Calculated properties

Task: estimate the DFT-PBEsol result for MnO2 (Fm-3m, #225).
Answer: magnetic moment per atom 1.00 μB/atom

Q: What does MACE-MPA-0 (machine-learned potential) give for SnGe2SiO8 (C2/m) (+1% biaxial strain in the (001) plane, other dimensions held)?
A: The ΔE vs. the undeformed cell is 3.253 meV/atom and the average in-plane stress (tensile positive) is 5.145 GPa.

Q: What does PET-OMat-S (machine-learned potential) give for Sc2GaN3 (I4/mmm) (-1.2% uniaxial strain along [001]) (remark: without LO-TO splitting)?
A: The highest optical phonon frequency at Γ is 670 cm-1.

Q: What does revPBE+D3 give for AlP2Sb (R3m, #160) (remark: doubtful)?
A: The DOS near EF (about ±0.2 eV) is 0.086 states/eV per atom.

Task: estimate the PET-OMat-S (machine-learned potential) result for Mo7Rh3 (P3m1, #156) (remark: without LO-TO splitting).
Answer: highest optical phonon frequency at Γ 251 cm-1

Q: What does MACE-MPA-0 (machine-learned potential) give for AlRe3 (R-3m)?
A: The bulk modulus K is 322 GPa.

Q: What does HSE06@PBE give for a freestanding sheet of S4Se2Sn3 (remark: doubtful)?
A: The E_vac − E_CBM is 4.83 eV.

Q: What does PW91 give for O8SiSn2Zr (P3m1, #156) (with the lattice vectors of TiSn2SiO8)?
A: The computed minimum direct energy gap is 3.016 eV.

Q: What does DFT (r2SCAN) give for YScAlN3 (Imm2) (+1.2% biaxial strain in the (001) plane)?
A: The computed minimum direct energy gap is 1.666 eV.

Task: estimate the PBE+U result for C6Gd3Mn2 (P63/m, #176).
Answer: a-axis lattice constant 8.160 Å and cell length c 5.051 Å
When it is measured, a = 8.15 Å (single crystal, single-crystal X-ray diffraction).

Q: What does PBE+D3(BJ) give for Ag2AlLi (Fm-3m, #225)?
A: The mean atomic volume is 15.0 Å3/atom.
Measurements on it find a volume of 15.74 Å³/atom (diffraction).

Q: What does DFT (r2SCAN) give for Ba2O3Pd (Immm, #71) (+1.5% equibiaxial strain in (001))?
A: The ΔE vs. the undeformed cell is 4.311 meV/atom and the average in-plane stress (tensile positive) is 2.781 GPa.